Task: estimate the HSE result for CuSbSe2 (Cmc21).
Answer: calculated smallest direct gap 1.06 eV

Q: What does PBEsol+DMFT at 600 K give for monoclinic Na2MnGeO4 (Pc)?
A: The magnetic-ion contribution to the states at the poorer edge of that gap is 0.0 %.

Task: estimate the r²SCAN result for tetragonal LiMn2NSe (P4/mmm).
Answer: calculated energy gap 0.39 eV

Task: estimate the r²SCAN result for hexagonal SrHgGa (P6_3/mmc).
Answer: mass density 7.42 g/cm3, decomposition energy ΔE_d (compound minus competing phases) 54 meV per atom, cohesive energy (E_coh) 2.23 eV per atom and Fermi-level density of states 0.49 per eV per atom

Q: What does r²SCAN+U give for rhombohedral CdCoTc2O6 (R-3)?
A: The formation energy from the elements is -1.56 eV per atom.

Q: What does r²SCAN, of the electrons alone, at long wavelengths give for zincblende beryllium selenide (F-43m)?
A: The refractive index n is 2.362 and the linear birefringence is 0.000.

Task: estimate the r²SCAN result for triclinic (AsH2Cl)(PH2Cl) (P1).
Answer: net spin moment 0.00 μB per atom

Q: What does r²SCAN+rVV10 give for tetragonal perovskite potassium chromium trifluoride?
A: The atomic volume is 14.3 Å³ per atom.
As measured, it has a volume of 14.69 Å³/atom (diffraction).

Task: estimate the r²SCAN result for rhombohedral Li2ZrTeO6 (R3).
Answer: mass density 5.10 g/cm3, decomposition energy ΔE_d (compound minus competing phases) -2 meV per atom and cohesive energy (E_coh) 5.12 eV per atom

Q: What does r²SCAN give for tetragonal KRhIrSb2 (P4/nmm)?
A: The mass density is 7.58 g/cm3, the decomposition energy ΔE_d (compound minus competing phases) is -1 meV per atom, the cohesive energy (E_coh) is 4.16 eV per atom and the Fermi-level density of states is 0.32 per eV per atom.

Q: What does r²SCAN give for rhombohedral yttrium orthoferrite (R3c)?
A: The atomic volume is 11.6 Å³ per atom.
Experiment gives YFeO3 (Pnma) a volume of 11.19 Å³/atom (diffraction).

Q: What does r²SCAN give for tetragonal Y4Ga3 (P4/mmm) (element: Li)?
A: The V_avg for Li intercalation is 0.33 V.

Task: estimate the r²SCAN result for trigonal Rb2RhF6 (P-3m1).
Answer: maximum atomic magnetic moment μ_max 0.59 μ_B, saturation magnetic polarisation J_s 0.00 T and energy of the lowest non-ferromagnetic order relative to the ferromagnetic state -2 meV per magnetic atom

Task: estimate the r²SCAN+U result for tetragonal K2Ni3F12 (P-4m2).
Answer: mass density 3.46 g/cm3, decomposition energy ΔE_d (compound minus competing phases) 113 meV per atom and Fermi-level density of states 0.46 per eV per atom

Task: estimate the r²SCAN+rVV10 result for rhombohedral TlLaCd2S4 (R-3m).
Answer: atomic volume 27.1 Å³ per atom

Task: estimate the r²SCAN+rVV10 result for beta-TaON (P21/c).
Answer: formation energy from the elements -2.24 eV per atom

Q: What does optB86b-vdW give for rhombohedral Rb3Cl2 (R-3m)?
A: The calculated energy gap is 0.00 eV.

Task: estimate the r²SCAN+rVV10 result for rhombohedral manganese tellurite (R3c).
Answer: maximum atomic magnetic moment μ_max 4.12 μ_B, saturation magnetic polarisation J_s 0.00 T and energy of the lowest non-ferromagnetic order relative to the ferromagnetic state -28 meV per magnetic atom

Task: estimate the HSE result for trigonal SrGaGeH (P3m1).
Answer: calculated smallest direct gap 1.32 eV

Q: What does r²SCAN give for SnTa2MoS6 (P6322) (species: S, start: crystal)?
A: The ΔE_rxn for S(s) loss is 1.37 eV per S atom and the first-step mass loss due to S release is 4.2 %.

Q: What does r²SCAN+U give for cubic rubidium ferrite (Fd-3m)?
A: The mass density is 3.78 g/cm3.

Task: estimate the r²SCAN result for hexagonal V3AsTe3 (P6_3/m).
Answer: net spin moment 0.00 μB per atom

Q: What does r²SCAN+U give for monoclinic Li3Mo4O8 (C2)?
A: The mass density is 5.33 g/cm3.

Q: What does LDA give for cubic CoRuP (F-43m)?
A: The net spin moment is 0.00 μB per atom.